DFT results

formula & space group & measured & method & formation energy [eV per atom] \\
\hline
Sr3Cr2O8 & R-3m & - & HSEsol & -2.52 \\
MgO & - & formation enthalpy -601.7 kJ/mol (298.15 K, coarse-grained) & r²SCANh & -2.99 \\
LiBa4Ga5Se12 & P-421c & - & optB88-vdW & -1.28 \\
h-HoMnO$_3$ & - & - & revPBE+D3 & -2.66 \\
monoclinic SmNbO$_4$ & - & - & RPBE & -2.98 \\
MoF$_5$ & #12 & formation enthalpy -1385 kJ/mol & r²SCAN0 & -2.74 \\
NaSmP$_2$S$_6$ & #14 & - & DFT-r2SCAN & -1.10 \\
sigma-phase Ta$_2$Al & - & formation enthalpy -34.2 kJ/mol (298 K, Knudsen effusion mass spectrometry) & DFT-PBE & -0.25 \\
antiferroelectric orthorhombic NaNbO$_3$ & #57 & formation enthalpy -1315.9 kJ/mol (298 K) & DFT-r2SCAN & -2.74 \\
Be4Si2O7(OH)2 & Cmc21 & - & revPBE & -2.33 \\
Ba$_2$BiInSe$_5$ & #36 & - & optB88-vdW & -1.30 \\
alpha-USi$_2$ & - & formation enthalpy -131 kJ/mol (direct-reaction calorimetry) & revPBE+D3 & -0.41 \\